First-principles data

crystal, symmetry, expt., theory, remark, elastic constant C44 [GPa], Poisson's ratio (Hill average), longitudinal speed of sound in a polycrystal [km/s], transverse speed of sound in a polycrystal [km/s], elastic Debye temperature [K]
geikielite (MgTiO3), R-3, "longitudinal speed of sound 8.38 km/s (ilmenite structure, polycrystal), transverse speed of sound 4.49 km/s (ilmenite structure, polycrystal), Debye temperature 687 K (from elastic constants, from the density and sound velocities measured by Liebermann)", rigid-ion Morse (force field), -, 56.65, 0.293, 8.454, 4.571, 692.1
Cu4Au5, "I4/mmm, #139", -, EAM (force field), -, 56.83, 0.388, 3.493, 1.496, 204.9
PdNb2Zr2, "I4/mmm, #139", -, MACE-MPA-0 (machine-learned potential), -, 35.63, 0.360, 4.765, 2.227, 278.3
Al3NiTi2, "P63/mmc, #194", -, EAM (force field), doubtful: it relaxed to a cell whose proportions differ from the given one's by over 8%, 22.62, 0.374, 5.459, 2.452, 327.0